formula, symmetry, system, lab value, method, computed bandgap energy [eV]
cubic SrTiO3, Pm-3m, started as Pm-3m, band gap = 3.2 eV (cubic perovskite), GW (G₀W₀@PBE), 3.3
cubic perovskite CsCdF3, Pm-3m, -2.4% biaxial strain in the (001) plane, -, HSE06, 5.4
ordered Mg0.5Zn0.5O, Pmc21, -, Mg0.5Zn0.5O (alloy): band gap = 4.5 eV (film), GW (G₀W₀@PBEsol), 3.9
GeZrO3, Pm-3m, in the unit cell of SnZrO3, -, LAK, 1.6
Hf3SiO8, P2/m, -, -, GLLB-SC, 5.8
ordered Cd0.5Hg0.5S0.5Te0.5, R3m, under 0.5 GPa pressure, -, HSE03, 0.0
Sn2Ge2Se3Te, Pm, -, -, rev-vdW-DF2, 0.5
macedonite (PbTiO3), -, -, -, PBE+U, 2.2
CoCu, P-6m2, -2.4% equibiaxial strain in (11-20), -, r2SCAN, 0.0
ZrMoTi2O8, C222, -, -, PBEsol, 0.0
ordered Cd0.5Mg0.5O, P4/nmm, -, -, rev-vdW-DF2, 0.0
β-TaNO, P21/c, +3% uniaxial strain along [100], unstrained TaNO (P21/c): band gap = 2.5 eV (approximate value), HSE06@PBE, 3.4
CoTiNi2Ge4, Pm, +1% equibiaxial strain in (100), -, PBE+SOC, 0.0
ZrSSe, -, sheet, -, optB88-vdW, 0.7
InNbO4, Pnna, in the unit cell of BiNbO4, -, HSE06@PBE, 2.8
B2NP, R3m, -0.8% equibiaxial strain in (11-20), -, GFN1-xTB (tight binding), 1.3
NbWV2O8, Cmm2, +2.4% equibiaxial strain in (100), -, PBEsol, 0.0
CaAl2ZrO6, P4/mmm, -, -, HSE06@PBE, 3.7
Pb2ZrTiO6, P4mm, -, -, HSE06, 3.0
ordered W0.2Mo0.8, I4/mmm, -, -, LDA, 0.0
cubic perovskite SrSnO3, -, -, "SrSnO3 (orthorhombic, Pnma): optical gap = 3.88 eV (powder, UV-Vis reflectance)", WC, 0.8
ordered Sn0.2Si0.3Ge0.5, R3m, uniaxial strain ε = -1.5% along [0001], -, PBEsol, 0.0
HfTi2SiO8, Pm, -, -, HSE06, 3.3
wurtzite GaP, -, uniaxial strain ε = +1.6% along [11-20], "GaP (P63mc): band gap = 2.19 eV (nanostructure, film, 10 K, photoluminescence excitation)", r²SCAN+D4, 1.5
InGa2P3, Imm2, -, -, PBEsol, 1.2
ordered Mg0.375Zn0.625Te, Pm, -, -, HSE06@PBE, 2.3
ordered AlTe0.25Se0.5S0.25, P3m1, -, -, LDA, 0.5
Cd4Hg2SSe5, P3m1, "+1.6% biaxial strain in the (11-20) plane, other dimensions held", -, HSE06+D3(BJ), 0.6
ordered PbHf0.5Ti0.5O3, R3m, -, -, r²SCAN0, 5.2
BeSO4, I-4, uniaxial strain ε = -3% along [110], -, GW (G₀W₀@PBEsol), 10.3
orthorhombic MgSiN2, Pna21, uniaxial strain ε = +1% along [100], "unstrained MgSiN2 (wurtzite-type superstructure, orthorhombic, Pna21): band gap = 5.6 eV (powder, X-ray absorption and emission spectroscopy)", LDA, 3.9
Sn2PbSi, P-4m2, -, -, r2SCAN, 0.0